First-principles data

formula  symmetry  case  method  remark  result  expt.
Ge₇Si₅  Cm  shear strain of +1.5% between the [001] and [010] directions  PBEsol  doubtful: the gap is so narrow that the bands may be crossed or inverted  calculated Eg (direct) 0.061 eV  -
Al₈Co₄Ti  I4/mmm  -  PBEsol  -  ρ 4.791 g/cm3; ⟨dNN⟩ 2.484 angstrom; a 8.307 angstrom; c lattice constant 5.017 angstrom; Ti-site bond length averaged over the 20 nearest neighbours 3.064 angstrom  -
chalcopyrite copper indium diselenide  -  at p = 2 GPa  SevenNet-l3i5 (machine-learned potential)  without LO-TO splitting  top zone-centre optical mode 216 cm⁻¹  CuInSe2 (I-42d) at ambient pressure: highest zone-centre phonon = 212 cm⁻¹ (unpolarised far-infrared reflectivity)
Cr₂NaO₄  Imma  -  PBEsol  not the ground state  total magnetic moment per atom 0.00 μB/atom  -
Al₁₀WNb  P312  (0001) biaxial strain, ε = -1.5%  PBE  -  out-of-plane strain ε⊥ for the (0001) orientation 0.705 %  -
In₂Cu₂SSe₃  C2  +4.5% biaxial strain parallel to (100), zero out-of-plane strain  PET-MAD-S 1.6 (machine-learned potential)  -  strain energy 34.72 meV per atom; average in-plane stress (tensile positive) 4.742 GPa  -
zinc-blende GaN  F-43m  at 4.5 GPa  PBE  without LO-TO splitting  top zone-centre optical mode 533 cm⁻¹  GaN (F-43m) at ambient pressure: highest zone-centre phonon = 552 cm⁻¹
Nb2Se2STe  -  sheet, +2% uniaxial strain in its plane, at right angles to a shortest lattice vector  PBE  -  mean density of states in a window of roughly ±0.2 eV centred on EF 0.865 states/eV per atom; strain energy 3.517 meV per atom; uniaxial stress (tension positive) 1.560 N/m  -
Al₈Se₇S  Pm  -  r²SCAN+D4  doubtful: it includes the strain energy of another functional's geometry  formation enthalpy -0.85 eV per atom  -
AlVRe2  F-43m  +3% uniaxial strain along [001]  PBEsol  -  DOS(EF) 0.917 states/eV per atom; average Fermi velocity 3.743 10⁵ m/s; strain energy 4.035 meV per atom; uniaxial stress σ (positive in tension) 3.183 GPa  -
1T-PtSe2  P-3m1  -2% biaxial strain in the (0001) plane  PBE+D3(BJ)  -  calculated band gap Eg 0.00 eV  PtSe2 (1T, P-3m1): band gap = 0.62 eV (film, bilayer, scanning tunneling spectroscopy)
Nb₂S₃Se  -  2D sheet, biaxial strain ε∥ = +4.8%  LDA  -  mean density of states in a window of roughly ±0.2 eV centred on EF 0.861 states/eV per atom; strain energy 58.80 meV per atom; average in-plane stress (tensile positive) 5.880 N/m  -
hexagonal GaPtMn  -  -  AM05  doubtful: it includes the strain energy of another functional's geometry  formation enthalpy -0.39 eV per atom  -
CoCuSi2  Pmn21  -  PBE  -  average volume per atom 12.6 A^3/atom  -
Sn₂Rb₂O₅  P4/mmm  -  PBE  -  ρ 5.311 g/cm3; ⟨dNN⟩ 2.247 angstrom; a 4.046 angstrom; c lattice constant 9.327 angstrom; Sn-site bond length averaged over the 5 nearest neighbours 2.064 angstrom  -
Ag₂SrSi₂  I4/mmm  -  PBEsol  -  mean density of states in a window of roughly ±0.2 eV centred on EF 0.297 states/eV per atom  -
WP (tungsten phosphide)  P6̄m2  -  PET-OMAD-S (machine-learned potential)  without LO-TO splitting  top zone-centre optical mode 405 cm⁻¹  -
SnLiCsN₂  P4̄m2  (001) biaxial strain, ε = -0.5%  PET-OMat-S (machine-learned potential)  -  average volume per atom 19.7 A^3/atom  -
Cd₂SeTe  R3̄m  cell parameters taken from Sn₂SeTe  PBE  without LO-TO splitting  top zone-centre optical mode 97 cm⁻¹  -
TiTlCsCl₆  P3m1  -  PET-MAD-S 1.6 (machine-learned potential)  -  bulk modulus B0 12 GPa  -
HfZrO₄ (HZO)  P4̄m2  (001) biaxial strain, ε = +0.5%  SevenNet-0 (machine-learned potential)  without LO-TO splitting  top zone-centre optical mode 620 cm⁻¹  -
CuSc₂S₃Se  P6̄m2  uniaxially strained by +1.5% along [112̄0]  PBE+D3(BJ)  -  mean transverse strain ε_trans -0.526 %  -
Hf2NbTa2C5  Imm2  +0.75% shear strain between [100] and [001]  r2SCAN  -  strain energy 0.543 meV per atom; τ_shear 1.988 GPa  -
AlSb (aluminum antimonide)  -  -  PBE0@PBE  -  calculated Eg (direct) 2.827 eV  smallest direct gap = 2.3 eV (300 K)
ZrSiTe (zirconium silicon telluride)  P4/nmm  -  revPBE  doubtful  mean density of states in a window of roughly ±0.2 eV centred on EF 0.090 states/eV per atom  -
Sn₂Ge₃Se₃Te₂  R3m  uniaxially strained by -1.2% along [010]  PBEsol  -  strain energy 0.795 meV per atom; uniaxial stress σ (positive in tension) -0.803 GPa  -
HgCdC2O6  R-3  +4.5% biaxial strain in the (0001) plane  PBE  -  out-of-plane strain ε⊥ for the (0001) orientation -6.311 %  -
ZrTi₃Si₈  Cm  -  PBEsol  -  formation enthalpy -0.67 eV per atom  -
BaPI  Cc  -  SevenNet-l3i5 (machine-learned potential)  -  average volume per atom 37.4 A^3/atom  -
AlCuSSe  R3m  -  PBE  without LO-TO splitting  top zone-centre optical mode 505 cm⁻¹  -
SnNiAg₂  Pm  -  PBE  -  formation enthalpy 0.03 eV per atom  -
Mg₅PbS₃Se₃  Cm  at p = 8 GPa  r2SCAN  -  mh* (harmonic average over directions) 0.836 m_0  -